BeZnP₂ (Pca2₁, No. 29) by r2SCAN meta-GGA => density 3.49 g/cm³, energy above competing phases 114 meV/atom, cohesive energy 3.23 eV/atom
AgRuTaO₅ (P2₁/c, No. 14) by r2SCAN meta-GGA => largest atomic moment 1.19 μB, lead of parallel spins over the best other order -110 meV per magnetic atom
HoFe₂Ge₂ (I4/mmm, No. 139) by r2SCAN meta-GGA (remark: 4f moments left out) => net moment 1.05 μB per atom [observed: saturation moment per atom = 1.94 μB (along c, 2 K, SQUID magnetisation at 55 kOe)]
NbBe₁₂ (I4/mmm, No. 139) by r2SCAN meta-GGA => density 2.97 g/cm³, energy above competing phases -6 meV/atom, cohesive energy 4.16 eV/atom, states at Fermi level 0.19 per eV per atom [observed: density = 2.9 g/cm³ (tetragonal)]